formula; symmetry; method; average volume per atom [Å³ per atom]; expt.
AgCdGaSe3; Cm, monoclinic; HSE; 26.5; -
Li2Mg6Cu; P-62m; r²SCAN; 19.9; -
TiW2; P-3m1, trigonal; r²SCAN; 15.9; -
WC-type MoN; -; r²SCAN; 10.1; MoN (P63mc): volume = 10.01 Å³/atom (diffraction)